Calculated properties

When GaAl₂N₃ [I4̄m2, #119] is calculated with PET-OMAD-S (machine-learned potential), the bulk modulus B is 190 GPa. We ran AM05 on V2WC3 [I4/mmm] (remark: doubtful: it includes the strain energy of another functional's geometry) and found that its formation energy from the elements is -0.3 eV atom⁻¹. We ran PBEsol on hexagonal WO3 [P6/mmm] and found that its mass per unit volume is 6.381 g/cc, its nearest-neighbor distance averaged over all atoms is 1.906 Å, its lattice parameter along the a axis is 7.408 Å, its unit-cell parameter c is 3.808 Å and its minimum distance from W to any other atom is 1.904 Å. As measured, it has a = 7.298, c = 3.899 Å (diffraction). As measured, WO3 (α) has a density of 7.29 g/cm³ (theoretical (fully dense) density). We ran MACE-MPA-0 (machine-learned potential) on ordered Sc₀.₅Ga₀.₅N [I4₁/amd, #141] and found that its formation energy from the elements is -1.0 eV atom⁻¹. We ran HSE06 on ordered In₀.₅Al₀.₅N [P3m1, #156] (-3% biaxial strain in the (0001) plane) and found that its calculated Eg is 0.9 eV. Measurements on In0.5Al0.5N (alloy, wurtzite, P63mc) find an optical gap of 2.56 eV (film, sputtered on sapphire, degenerate n-type 10^20-10^21 cm-3, Burstein-Moss shifted). When a nanosheet of tantalum dioxide (TaO₂) is calculated with PBE+U, the DOS within ~0.2 eV of EF is 0.915 states/eV per atom. When a nanosheet of Sc₂BiSbSe₄Te₂ is calculated with r2SCAN, the mh* (harmonic average over directions) is 0.416 m0. We ran HSE06@PBE on cadmium sulfate (CdSO₄) [Cmcm, #63] (on the lattice of CaSO4) and found that its calculated minimum direct band gap is 5.281 eV. When 4H-tin disulfide (+0.8% biaxial strain in the (0001) plane) is calculated with GW (G₀W₀@PBE), the calculated minimum direct band gap is 2.215 eV. As measured, unstrained SnS2 (CdI2 type, P-3m1) has a smallest direct gap of 2.88 eV (single crystal, forbidden direct transitions, optical absorption). When Ga2AlN3 [P63mc] is calculated with r2SCAN, the formation energy from the elements is -1.0 eV atom⁻¹. When tantalum pentoxide (Ta₂O₅) [Cmmm, #65] (+3% biaxial strain in the (001) plane) is calculated with PBE, the distance from oxygen to the furthest atom in its first coordination sphere is 2.304 Å and the out-of-plane strain ε⊥ for the (001) orientation is -0.322 %. When NbTa3Si4 [Pmm2] is calculated with PBE, the formation energy from the elements is -0.3 eV atom⁻¹. When zinc telluride (ZnTe) is calculated with LDA, the mh* (harmonic average over directions) is 0.183 m0. When ZnTe (F-43m) is measured, the hole mass is 0.6 m_e (zinc blende, single value). We ran r2SCAN on Co₂Ni₃Si₁₀ [Immm, #71] (+1% biaxial strain in the (001) plane) and found that its DOS within ~0.4 eV of EF is 0.155 states/eV per atom. When wurtzite GaAs [P63mc] is calculated with PET-OMat-S (machine-learned potential), the V/N is 24 Å³/atom. Measurements on GaAs (F-43m) find a volume of 22.59 Å³/atom (diffraction). When BST50 (BaSrTi₂O₆) [R3m, #160] is calculated with r²SCAN+D3(BJ)-ATM, the lowest zone-center optical phonon frequency (negative if imaginary) is 102.8 cm-1, the average high-frequency dielectric constant is 5.445, the direction-averaged n(0) is 2.333 and the Δn (ne − no) is -0.060. In experiments on Ba0.5Sr0.5TiO3 (alloy, Pm-3m), the electronic permittivity is 5.43 (298 K, square of refractive index, film deposited at 25% OMR, refractive index squared) and the refractive index is 2.37 (film, at 600 nm, 298 K). We ran B3LYP on CsLuScCAs [P4₂mc, #105] (remark: doubtful: it includes the strain energy of another functional's geometry) and found that its energy difference ΔE with respect to the P4mm ordered configuration is 0.496 meV per atom. When Cs₄PF [Pmn2₁, #31] (+3% biaxial strain in the (001) plane) is calculated with MACE-MPA-0 (machine-learned potential) (remark: doubtful: it relaxed to a cell whose proportions differ from the given one's by over 8%), the V/N is 52 Å³/atom. We ran LDA on CoNi3 [P63/mmc] and found that its net magnetic moment μ is 0.9 μB/atom. As measured, Co0.25Ni0.75 (alloy, fcc, Fm-3m) has a saturation moment per atom of 0.876 μB (298 K). When Rb2SnF6 [P-3] is calculated with HSE06@PBE, the calculated Eg is 7.5 eV. When Hf4ZrN5 [I4/mmm] (+1% biaxial strain in the (001) plane) is calculated with PBEsol, the DOS within ~0.2 eV of EF is 0.313 states/eV per atom, the E_strained − E_unstrained is 4.396 meV per atom and the direction-averaged in-plane stress σip (positive for tension) is 6.331 GPa. We ran PET-OMat-S (machine-learned potential) on InGa₂N₃ [P3m1, #156] and found that its bulk modulus B is 144 GPa. When Janus SnSSe [P3m1] (-0.8% biaxial strain in the (0001) plane) is calculated with GLLB-SC, the calculated minimum direct band gap is 2.189 eV. We ran PBE on TaW₂ [Fmmm, #69] (+1.5% uniaxial strain along [010]) and found that its distance from tantalum to the furthest atom in its first coordination sphere is 2.823 Å and its average Poisson strain is -0.466 %.